First-principles data

1. RbAgSe in P4/nmm: DFT (LDA) formation energy -0.64 eV per atom
2. PbSe in P3m1: DFT (LDA) volume 28.1 Å³ per atom; vs experiment: PbSe (Fm-3m): volume 28.71 Å³/atom (diffraction)
3. LiSnP in P63mc: hybrid DFT (HSE06) calculated band gap 0.00 eV
4. MgZrZn6 in P4/mmm: DFT (r2SCAN) volume 16.1 Å³ per atom
5. NiCuSb2 in P-3m1, +2% equibiaxial strain in (11-20): hybrid DFT (HSE06) (remark: without LO-TO splitting) highest zone-center phonon 208 cm⁻¹
6. Al5P2Sb3 in I-4m2: DFT (r2SCAN) volume 25.6 Å³ per atom
7. wolframite InTaO4: hybrid DFT (HSE06) lattice constant a 4.837 Å, lattice constant b 5.798 Å, lattice constant c 5.164 Å, density 8.253 g/cm³, mean distance to the nearest neighbour 1.960 Å, β of the conventional cell 91.36 °; vs experiment: a = 4.826, b = 5.775, c = 5.155 Å (wolframite, powder XRD, on the paper's own axes)
8. SnH3Cl in Cmc21, at a pressure of 4 GPa: rVV10 (remark: without LO-TO splitting) highest zone-center phonon 1993 cm⁻¹
9. ZrNbRu in I4mm: DFT (LDA) (remark: doubtful: it includes the strain energy of another functional's geometry) formation energy -0.29 eV per atom
10. In5Sb3Te3 in Pmm2: PET-MAD-S 1.6 (machine-learned potential) shear modulus (Hill average) 14.59 GPa, Young's modulus (Hill average) 37.30 GPa, Poisson's ratio (Hill average) 0.278, longitudinal speed of sound in a polycrystal 2.943 km/s, transverse speed of sound in a polycrystal 1.632 km/s, elastic Debye temperature 163.3 K
11. MnTe2 in P-3m1, on the lattice of VTe2: HISS largest spin moment on one atom 4.136 μB; vs experiment: unstrained MnTe2 (pyrite, Pa-3): ordered moment 5 μB (for Mn)
12. InCdF3 in Pm-3m: DFT-PBEsol bulk modulus 68 GPa
13. Lu4N2O3 in C2/m: DFT-PBEsol calculated smallest direct gap 1.965 eV
14. CaGeS2 in Pm: MACE-MPA-0 (machine-learned potential) bulk modulus 45 GPa
15. Be4Te3O in P-43m: N12-SX electron effective mass 0.40 electron masses
16. SrPbWMoO8 in I-4: BEEF-vdW (remark: without LO-TO splitting) highest zone-center phonon 889 cm⁻¹
17. AlSc2Hf in P4/mmm: DFT-PBEsol formation energy -0.23 eV per atom
18. tetragonal zircon BiVO4, under uniaxial strain of -0.8% in the [100] direction: DFT-PBEsol lowest optical phonon at the zone centre (negative if imaginary) 64.48 cm⁻¹
19. Pt4Pd4ZnAg in C2/m: DFT (LDA) (remark: doubtful: it includes the strain energy of another functional's geometry) energy of mixing from Pt2Pd2Zn and Pt2Pd2Ag in the Immm structure -0.741 meV/atom
20. CaCu2S2 in P-3m1: DFT (r2SCAN) volume 17.1 Å³ per atom
21. CuInSe2 in P-4m2, -1.5% equibiaxial strain in (001): DFT-PBEsol energy relative to the unstrained cell 2.319 meV/atom, mean in-plane stress, positive in tension -1.008 GPa
22. SiC in Imm2, +1.5% biaxial strain in the (010) plane: HLE17 calculated smallest direct gap 2.611 eV; vs experiment: unstrained SiC (3C, F-43m): smallest direct gap 6.0 eV (298 K)
23. Ca3LaFe4C4 in I4mm: DFT (r2SCAN) (remark: without LO-TO splitting) highest zone-center phonon 633 cm⁻¹
24. ZrRh3B in Pm-3m: MACE-MPA-0 (machine-learned potential) formation energy -0.75 eV per atom
25. AgGaGeS4 in I-4: DFT (LDA) volume 21.0 Å³ per atom
26. MoZn in P21/m: r²SCAN-L calculated band gap 0.00 eV
27. In2Te in Cmcm, -1% equibiaxial strain in (100): DFT (r2SCAN) (remark: without LO-TO splitting) highest zone-center phonon 110 cm⁻¹
28. AuZn3 in P63/mmc: DFT (r2SCAN) volume 14.8 Å³ per atom; vs experiment: AuZn3 (Pm-3n): volume 15.43 Å³/atom (diffraction)
29. Li2AgZn in P4/mmm, at a pressure of 6 GPa: LDA (VWN) (remark: doubtful) mean Fermi velocity 8.864 10⁵ m/s
30. Sr2BaIn in P4mm: hybrid DFT (HSE06) bulk modulus 15 GPa
31. BaRu2C2 in I4/mmm, in the BaFe2C2 lattice: DFT-PBEsol lowest optical phonon at the zone centre (negative if imaginary) 102.2 cm⁻¹
32. MgSn2Bi2 in Cmc21: optB88-vdW density of states within about 0.2 eV of the Fermi level 0.360 states/eV per atom